When MgAl2S4 (space group R-3m) is calculated with r2SCAN meta-GGA, the volume is 21 Å³/atom. Experimentally, MgAl2S4 (Pnma) has a volume of 19.10 Å³/atom (diffraction). When BiSb3Se6 (space group R3m) is calculated with r2SCAN meta-GGA, the energy of formation is -0.3 eV/atom. When perovskite CaTiO3 (space group Pnma) (gap: G0W0, wavelength: 589, thickness: 500) is calculated with an independent-particle absorption spectrum (r2SCAN, shifted to G0W0's gap), the calculated height of the onset of absorption above the band gap is 0.04 eV, the refractive index at 589 nm is 2.27 and the birefringence at 589 nm is 0.005. Experiment gives CaTiO3 (Pnma) a refractive index of 2.4 (perovskite, orthorhombic, at 589 nm, mean index) and a size of the birefringence of 0.017 (perovskite, at 589 nm). When the (10-11) surface plane of Ce2Mn2Co15 (space group R-3m) is calculated with r2SCAN meta-GGA, the adsorption energy of F by r2SCAN is -2.026 eV. When perovskite YScO3 is calculated with r2SCAN0, the net moment is 0.0 μB/atom. When the (110) surface of LiMgPdGa (space group F-43m) is calculated with r2SCAN+rVV10, the work function is 3.7 eV. When the (101) surface of Hg3BeTe4 (space group I-42m) is calculated with r2SCAN+rVV10, the surface energy is 0.4 J/m2. When chalcopyrite AgGaSe2 (gap: HSE06, wavelength: 589, thickness: 500) is calculated with an independent-particle absorption spectrum (r2SCAN, shifted to HSE06's gap), the calculated height of the onset of absorption above the band gap is 0.15 eV, the refractive index at 589 nm is 2.96 and the birefringence at 589 nm is 0.132. In experiments on it, the refractive index is 2.8 (chalcopyrite) and the size of the birefringence is 0.033 (at 10600 nm). When the (010) surface plane of YReB4 (space group Pbam) is calculated with r2SCAN+rVV10, the surface energy is 2.9 J/m2. When a H interstitial (H_i) in PrSF (space group P4/nmm) is calculated with r2SCAN+rVV10, against HSE06's band edges, the formation energy of interstitial H⁺ at the valence-band top is 0.04 eV. When Ti13In3 (space group P-6m2) is calculated with r2SCAN meta-GGA, the mean surface energy of the equilibrium shape is 1.722 J/m², the flatness of the equilibrium shape is 1.05, the elongation of the equilibrium shape is 1, the sphericity of the equilibrium shape is 0.95 and the formation energy of a 5 nm particle is 0.124 eV per atom. We ran the study of doping limits (r2SCAN, against HSE06's band edges) on Li2ZrTeO6 (space group R3) and found that its n-type doping limit below the conduction-band bottom is 1.44 eV and its p-type doping limit above the valence-band top is 2.19 eV. When the (010) surface plane of ScZr2Sn (space group Cmcm) is calculated with r2SCAN meta-GGA, the surface energy is 0.8 J/m2. When CaCdGe (space group P-62m) is calculated with r2SCAN meta-GGA, the energy of formation is -0.6 eV/atom. When Sb substituting for Se (SbSe) in SiSe2 (space group P21/c) is calculated with the study of a defect (r2SCAN+rVV10, against HSE06's band edges), the defect's formation energy in mid-gap, under the growth that favours it is 1.19 eV. When MgZnS2 (space group P-4m2) is calculated with r2SCAN+rVV10, the elongation of the equilibrium shape is 1, the flatness of the equilibrium shape is 1.02, the share of the equilibrium shape on its main form of face is 65 %, the mean surface energy of the equilibrium shape is 0.72 J/m², the formation energy of a 5 nm particle is -1.166 eV per atom and the sphericity of the equilibrium shape is 0.91.